First-principles data

formula, space group, system, expt., method, remark, result
Ru4CoAl5, "P4/mmm, No. 123", -, -, r2SCAN, -, density of states within about 0.2 eV of the Fermi level 0.660 states/eV per atom
Ba3Mg3In2Ga, "P-62m, No. 189", "(11-20) plane strained biaxially by +3%, remaining dimensions unchanged", -, LDA, -, density of states within about 0.2 eV of the Fermi level 0.955 states/eV per atom
Y3RhAgPdGa3, "P-6, No. 174", "under uniaxial strain of +1.5% in the [11-20] direction, other dimensions fixed", -, r2SCAN+D3(BJ), -, "density of states within about 0.2 eV of the Fermi level 0.746 states/eV per atom; energy relative to the unstrained cell 1.929 meV/atom; uniaxial stress, positive in tension 2.011 GPa"
Ir3Pt2Ni, "C2/m, No. 12", -, -, r2SCAN+rVV10, -, density of states within about 0.2 eV of the Fermi level 1.244 states/eV per atom
Cu4LiAl, C2/m, +2% uniaxial strain along [001], -, LDA, -, density of states within about 0.2 eV of the Fermi level 0.294 states/eV per atom
AgZrNO, P4/mmm, at 5 GPa, -, revTPSS, -, density of states within about 0.2 eV of the Fermi level 0.225 states/eV per atom; mean Fermi velocity 6.409 10⁵ m/s
Zn2InSb2, "I4/mmm, No. 139", -, -, HSE06, -, density of states within about 0.2 eV of the Fermi level 0.287 states/eV per atom
CoNiP, "P4/nmm, No. 129", "(100) biaxial strain, ε = +3%", -, HSE06, "doubtful: the average over energy may be far from the value at the Fermi level itself, and can even change the other way", density of states within about 0.2 eV of the Fermi level 0.083 states/eV per atom
Ta3Nb2Rh, "P4/mmm, No. 123", "(001) biaxial strain, ε = +0.75%", -, PBEsol, -, "density of states within about 0.2 eV of the Fermi level 0.817 states/eV per atom; energy relative to the unstrained cell 1.653 meV/atom; mean in-plane stress, positive in tension 2.397 GPa"
YV2Ru3, "P4/mmm, No. 123", -, -, r2SCAN, -, density of states within about 0.2 eV of the Fermi level 0.790 states/eV per atom
Co2PtPd, Pmmm, -, -, rSCAN, -, density of states within about 0.2 eV of the Fermi level 0.813 states/eV per atom; mean Fermi velocity 3.776 10⁵ m/s; spin polarisation near the Fermi level -66.44 %; largest spin moment on one atom 2.193 μB
LaIrSbO6, "P312, No. 149", "(0001) biaxial strain, ε = -1.5%", -, LDA (VWN), -, density of states within about 0.2 eV of the Fermi level 0.633 states/eV per atom; spin polarisation near the Fermi level -63.43 %; largest spin moment on one atom 0.497 μB
Hf5TaNbC3, "P3m1, No. 156", -, -, r2SCAN, -, density of states within about 0.2 eV of the Fermi level 0.520 states/eV per atom
BaVO2H, "P4/mmm, No. 123", -, -, SCAN+rVV10, -, density of states within about 0.2 eV of the Fermi level 0.297 states/eV per atom; spin polarisation near the Fermi level 100 %; largest spin moment on one atom 1.807 μB
U2PN2, "P-3m1, No. 164", -, "ordered moment = 1.7 μB (for U, at 4 K, by neutron diffraction)", HSE12, -, density of states within about 0.2 eV of the Fermi level 0.257 states/eV per atom; spin polarisation near the Fermi level 100 %; largest spin moment on one atom 1.309 μB
AlScPt2Ga2, "P-3m1, No. 164", -, -, PBEsol, -, density of states within about 0.2 eV of the Fermi level 0.413 states/eV per atom
HfCuSi2, "P4/nmm, No. 129", -, -, HSE06, "doubtful: the k-mesh, or the interpolation on it, may be too coarse", density of states within about 0.2 eV of the Fermi level 0.301 states/eV per atom
Pt3Ge, "I4/mcm, No. 140", under 6 GPa pressure, -, OFR2, "doubtful: the average over energy may be far from the value at the Fermi level itself, and can even change the other way", density of states within about 0.2 eV of the Fermi level 0.246 states/eV per atom
Cr3Au, "Pm-3n, No. 223", -, -, PBEsol, -, density of states within about 0.2 eV of the Fermi level 1.134 states/eV per atom
A15 Mo3Pt, Pm-3n, -1% biaxial strain in the (001) plane, -, r2SCAN, -, "density of states within about 0.2 eV of the Fermi level 0.997 states/eV per atom; energy relative to the unstrained cell 5.584 meV/atom; mean in-plane stress, positive in tension -5.881 GPa"
PtNi2Cu3, Amm2, +3.38% shear strain between [001] and [100], -, PBEsol, -, density of states within about 0.2 eV of the Fermi level 0.710 states/eV per atom; energy relative to the unstrained cell 1.779 meV/atom; shear stress 1.395 GPa
NbRuCoIr, F-43m, -, -, MS-PBEl, -, density of states within about 0.2 eV of the Fermi level 1.083 states/eV per atom; mean Fermi velocity 3.056 10⁵ m/s; spin polarisation near the Fermi level -18.95 %; largest spin moment on one atom 1.677 μB
Pt7Ag, "Fm-3m, No. 225", -, -, PBEsol, doubtful, density of states within about 0.2 eV of the Fermi level 1.242 states/eV per atom
RhGa2, "P4/mmm, No. 123", with the lattice vectors of CoGa2, -, optB88-vdW, -, density of states within about 0.2 eV of the Fermi level 0.418 states/eV per atom; mean Fermi velocity 7.499 10⁵ m/s
Ta2Ag3, "I4/mmm, No. 139", -, -, PBEsol, -, density of states within about 0.2 eV of the Fermi level 0.750 states/eV per atom; shear modulus (Hill average) 49.30 GPa; Young's modulus (Hill average) 134.5 GPa; elastic constant C11 246.9 GPa; elastic constant C12 119.1 GPa; elastic constant C13 133.9 GPa
TiAu2Ag6, "C2/m, No. 12", -, -, r2SCAN, -, density of states within about 0.2 eV of the Fermi level 0.451 states/eV per atom
ordered YTe0.5S0.5, "R-3m, No. 166", -, -, vdW-DF3-opt1, -, density of states within about 0.2 eV of the Fermi level 0.366 states/eV per atom; mean Fermi velocity 3.828 10⁵ m/s
ordered PuSe0.25S0.75, "Pm-3m, No. 221", -, -, SCAN+rVV10, -, density of states within about 0.2 eV of the Fermi level 3.253 states/eV per atom; spin polarisation near the Fermi level 93.54 %; largest spin moment on one atom 5.534 μB
MnRh5Ag2, I4/mmm, -, -, r2SCAN, not the ground state, density of states within about 0.2 eV of the Fermi level 1.018 states/eV per atom; spin polarisation near the Fermi level 38.89 %; largest spin moment on one atom 3.705 μB
Mo3Se4, "R-3m, No. 166", -, -, SOGGA, "not the ground state; doubtful: a missing or small moment may come from starting with too little spin, or none", density of states within about 0.2 eV of the Fermi level 1.412 states/eV per atom; spin polarisation near the Fermi level -1.96 %; largest spin moment on one atom 0.793 μB
TmBi2O4Cl, P4/mmm, -, -, r2SCAN, -, density of states within about 0.2 eV of the Fermi level 0.647 states/eV per atom; spin polarisation near the Fermi level -100 %; largest spin moment on one atom 1.864 μB
NiRhAl2, "Fm-3m, No. 225", -, -, PBEsol, -, density of states within about 0.2 eV of the Fermi level 0.599 states/eV per atom; mean Fermi velocity 4.942 10⁵ m/s